First-principles data

We ran LDA on MoTe2 (Pa-3) (remark: doubtful: it includes the strain energy of another functional's geometry) and found that its formation energy is 0.18 eV/atom. When MoTe2 (P21/m) is measured, the formation enthalpy is -84 kJ/mol (powder, 298.15 K, quoted from O'Hare and Hope). When ordered Sn0.5Si0.5O2 (Pc) is calculated with PBEsol, the cell parameter a is 5.231 angstrom, the b-axis length is 5.325 angstrom, the length of lattice vector c is 9.097 angstrom, the crystallographic density Dx is 3.375 g/cc, the mean nearest-neighbour distance is 1.686 angstrom and the β angle of the conventional unit cell is 125.1 °. When ordered W0.75Mo0.25Se2 (Pmm2) (under 6 GPa pressure) is calculated with PBEsol, the directional harmonic mean hole mass ⟨1/mh*⟩⁻¹ is 0.699 m_e. When MgSnO3 (R32) is calculated with vdW-DF-cx, the electron band mass is 0.26 m_e. We ran r²SCAN on diamond cubic Si (Fd-3m) and found that its Poisson's ratio (Voigt–Reuss–Hill average) is 0.211, its Vickers hardness (empirical model) is 10.48 GPa, its polycrystalline longitudinal elastic wave velocity vl is 9.046 km s⁻¹, its S-wave velocity of the polycrystalline material is 5.472 km s⁻¹ and its Debye characteristic temperature from elastic data is 662.0 K. In experiments on it, the Poisson's ratio is 0.22 (diamond, single crystal), the microindentation hardness is 1100 kgf/mm² (293 K, as cast), the longitudinal speed of sound is 8433 m/s (diamond structure), the transverse speed of sound is 5.32 km/s (298 K, quasi-isotropic) and the Debye temperature is 625 K (approximate value). When LiCaIn2 (F-43m) is calculated with r²SCAN (remark: doubtful: it includes the strain energy of another functional's geometry), the formation energy is -0.35 eV/atom. We ran PBEsol on BaSnCO (P3m1) and found that its average volume per atom is 20.4 Å³/atom. When wurtzite CdTe (P63mc) is calculated with HSE06@PBE, the calculated electronic band gap is 1.27 eV. Measurements on CdTe (wurtzite, P63mc) find a band gap of 1.53 eV (nanostructure, micro-photoluminescence). We ran r²SCAN on bcc Nb and found that its average volume per atom is 18.3 Å³/atom. When it is measured, the volume is 18.07 Å³/atom (diffraction). When ordered Ga0.4Al0.6As (R3m) is calculated with LDA, the formation energy is -0.41 eV/atom. When In4TeSeS2 (P3m1) is calculated with PBE+D3(BJ), the K0 is 28 GPa. We ran PET-MAD-S 1.6 (machine-learned potential) on Pd5SiSn (R3m) and found that its C11 is 157.6 GPa, its C12 is 165.7 GPa, its C13 is 115.6 GPa, its C33 is 109.8 GPa and its C44 is 30.91 GPa. We ran PBEsol on Ba2TiRuO6 (P4/mmm) (-3% biaxial strain parallel to (001)) and found that its out-of-plane strain ε⊥ for the (001) orientation is 2.198 %. We ran GFN1-xTB (tight binding) on a sheet of ZrTiSe4 (-1% biaxial strain in its plane) and found that its density of states within about 0.2 eV of the Fermi energy is 0.596 states/eV per atom, its energy relative to the unstrained structure is 1.036 meV per atom and its mean normal membrane stress (tension positive) is -0.423 N/m. When Cd2HfZrO6 (P4/mmm) is calculated with MACE-MPA-0 (machine-learned potential), the formation energy is -2.33 eV/atom. When KSbO3 (Pnma) is calculated with PBEsol, the average volume per atom is 12.6 Å³/atom. Measurements on KSbO3 (R-3) find a volume of 15.11 Å³/atom (diffraction).